[WC] Ti₅CN₄ (C2/m): N(E) within ~0.4 eV of EF = 0.371 states/eV per atom
[DFT (PBEsol)] Ti4NbAl2C3 (R3m), P substituting for C (site 1 of 3), 1 in 12: N(E) within ~0.4 eV of EF = 0.375 states/eV per atom
[LAK] FeCoNi₂B₂ (Fmm2): N(E) within ~0.4 eV of EF = 0.542 states/eV per atom, spin polarization near the Fermi level = -47.52 %, maximum local spin moment = 2.767 Bohr magnetons
[DFT (PBE)] NiSi2 (R-3m), Sb substituting for Si, under -2% of biaxial strain in the (111) plane, 25% Sb: N(E) within ~0.4 eV of EF = 0.378 states/eV per atom
[DFT (PBE)] Ta₃GeSi₅ (C2), neutral antisite Si on the Ta sublattice (SiTa) (10-fold site), 27-atom supercell: N(E) within ~0.4 eV of EF = 0.324 states/eV per atom
[DFT (PBEsol)] Hf2Zr3TiN6 (P3m1), O substituting for N (site 6 of 6), 5.56% O: N(E) within ~0.4 eV of EF = 0.335 states/eV per atom
[r2SCAN meta-GGA] Hf3Ti2N5 (R-3m), Zr substituting for Hf (site 1 of 2), 8.33% Zr: N(E) within ~0.4 eV of EF = 0.347 states/eV per atom
[DFT (PBE)] TaNbMo2Se8 (Pmm2): N(E) within ~0.4 eV of EF = 0.375 states/eV per atom
[DFT-LDA] In2Te3 (R-3m), Bi substituting for Te (6-fold site), 1 in 21: N(E) within ~0.4 eV of EF = 0.370 states/eV per atom
[DFT-LDA] AsP3 (R-3m): N(E) within ~0.4 eV of EF = 0.174 states/eV per atom, ΔH_mix from the R-3m end members As and P = 39.94 meV per atom, isotropic shear modulus μ (Hill approximation) = 53.00 GPa, VRH Young's modulus = 124.9 GPa, elastic modulus C11 = 174.2 GPa, elastic modulus C12 = 47.61 GPa
[DFT (PBE)] RuPtCu₂Al₈ (C222), neutral Al vacancy (VAl) (next to 11 Al, 2 Cu and 2 Pt), 36-atom supercell: N(E) within ~0.4 eV of EF = 0.415 states/eV per atom
[LAK] manganese(II) sulfide (Fm-3m) (remark: not the ground state): N(E) within ~0.4 eV of EF = 0.034 states/eV per atom, spin polarization near the Fermi level = 12.21 %, maximum local spin moment = 4.538 Bohr magnetons; vs experimental value: ordered moment = 4.54 μB (for Mn, at 4.2 K, by neutron diffraction)
[DFT (PBEsol)] ZrTiH₂ (Pmmm), neutral H vacancy (VH), 32-atom supercell: N(E) within ~0.4 eV of EF = 0.644 states/eV per atom
[DFT-LDA] SnGe (Pm), P dopant on a Ge site (PGe) (next to 2 Ge and 2 Sn), with 25% phosphorus: N(E) within ~0.4 eV of EF = 0.191 states/eV per atom
[DFT (PBE)] Ta2AsP (P-6m2), neutral Ta vacancy, 36-atom cell: N(E) within ~0.4 eV of EF = 0.371 states/eV per atom
[DFT-LDA] Pt₃S₂Se₄ (P3m1): N(E) within ~0.4 eV of EF = 0.219 states/eV per atom
[revPBE] HfZrC2 (R-3m), neutral Hf vacancy, 28-atom cell: N(E) within ~0.4 eV of EF = 0.295 states/eV per atom
[SCAN] Zr₄Co₇Si₆ (Im-3m), neutral Zr vacancy (VZr), 34-atom supercell: N(E) within ~0.4 eV of EF = 0.431 states/eV per atom
[r2SCAN meta-GGA] Ag₃Zn₃Ga₂ (Amm2), Li dopant on a Zn site (LiZn) (site 1 of 2), on 1 of 12 sublattice sites: N(E) within ~0.4 eV of EF = 0.238 states/eV per atom
[GFN1-xTB (tight binding)] NbSe2, Bi substituting for Nb in a sheet, 25% Bi: N(E) within ~0.4 eV of EF = 0.927 states/eV per atom
[DFT-LDA] ScInGa2Se6 (P-3m1): N(E) within ~0.4 eV of EF = 0.343 states/eV per atom
[r2SCAN meta-GGA] orthorhombic NiGe (Pnma), (010) surface, 8.7 Å film: N(E) within ~0.4 eV of EF = 0.511 states/eV per atom
[SCAN] PtCoNi₂Al₄ (P4mm): N(E) within ~0.4 eV of EF = 0.392 states/eV per atom, spin polarization near the Fermi level = 0.15 %, maximum local spin moment = 0.904 Bohr magnetons
[PBE+D3(BJ)] ZnCd₃Te₄ (Pm-3m): N(E) within ~0.4 eV of EF = 0.387 states/eV per atom
[DFT (PBEsol)] Hf₃Zr (Pmm2), Nb dopant on a Zr site (NbZr), with 25% niobium: N(E) within ~0.4 eV of EF = 1.018 states/eV per atom
[r2SCAN meta-GGA] NbWS₂Se₂ (P-6m2) (remark: doubtful): N(E) within ~0.4 eV of EF = 0.404 states/eV per atom
[DFT-LDA] zirconium nitride (I4/mmm), ε_biaxial = -3%, strain plane (001): N(E) within ~0.4 eV of EF = 0.298 states/eV per atom
[r2SCAN+rVV10] Ta₅NbN₆ (Pmm2), C dopant on a N site (CN) (site 3 of 4), on 1 of 12 sublattice sites: N(E) within ~0.4 eV of EF = 0.232 states/eV per atom
[DFT (PBEsol)] Ni₂CuAl₃ (Cmmm), neutral antisite Ni on the Cu sublattice (NiCu), 24-atom supercell: N(E) within ~0.4 eV of EF = 0.332 states/eV per atom
[r2SCAN meta-GGA] SnPt₂Se₆ (P-3m1): N(E) within ~0.4 eV of EF = 0.115 states/eV per atom
[r2SCAN meta-GGA] Hf₄C₃N (Pm-3m), neutral Hf vacancy (VHf) (next to 4 C and 2 N), 32-atom supercell: N(E) within ~0.4 eV of EF = 0.164 states/eV per atom
[DFT (PBE)] Cs₂BaHfS₄ (P-3m1): N(E) within ~0.4 eV of EF = 0.769 states/eV per atom